DFT-r2SCAN run on PtScLiSi in F-43m, #216, +2% biaxial strain in the (001) plane finished: volume = 15 Å3/atom
WC run on Mg3BN3 (magnesium boronitride) in P4/mmm, #123, started as P4/mmm finished: volume = 11 Å3/atom; vs lab value: Mg3BN3 (P63/mmc): volume 12.46 Å³/atom (diffraction)
DFT-PBEsol run on Zn3MgSe4 in P-43m, #215 finished: volume = 23 Å3/atom
DFT-HSE06 run on Sn2Ge2SSe3 in R3m, #160, -1.5% uniaxial strain along [11-20] finished: volume = 25 Å3/atom
DFT-PBEsol run on AcZn2PN4 in I-42m, +0.75% biaxial strain in the (100) plane finished: volume = 12 Å3/atom
PET-OMat-S (machine-learned potential) run on Y2AsN in P4/mmm, #123 finished: volume = 20 Å3/atom
DFT (LDA) run on ZnHg3SeS2Te in Cm, #8 finished: volume = 26 Å3/atom
MACE-MPA-0 (machine-learned potential) run on LaScO3 in C2/c, #15 finished: volume = 14 Å3/atom; vs lab value: LaScO3 (Pnma): volume 13.31 Å³/atom (diffraction)
GFN1-xTB (tight binding) run on SnSi5C6 in P3m1, #156, -0.8% biaxial strain in the (0001) plane finished: volume = 11 Å3/atom
PET-OMat-S (machine-learned potential) run on Cs2TiCl6 (cesium titanium(IV) chloride) in P-3m1, #164 finished: volume = 32 Å3/atom; vs lab value: Cs2TiCl6 (Fm-3m): volume 29.64 Å³/atom (diffraction)
DFT-PBEsol run on Ca4Mg2SbAsBi2 in Cm, #8 finished: volume = 28 Å3/atom
DFT-PBEsol run on Ca3N2 in C2/m finished: volume = 17 Å3/atom
DFT-r2SCAN run on NbTiBa2O6 in Fm-3m, #225, at 6 GPa finished: volume = 13 Å3/atom
PET-OMAD-S (machine-learned potential) run on Al2Au2Se3Te in C2, #5, at 4 GPa finished: volume = 22 Å3/atom
PET-OMAD-S (machine-learned potential) run on ZnMg2O3 in Cmc2_1, #36 finished: volume = 12 Å3/atom
DFT-r2SCAN run on Zn2Ga2Sn2Sb5As in C2 finished: volume = 30 Å3/atom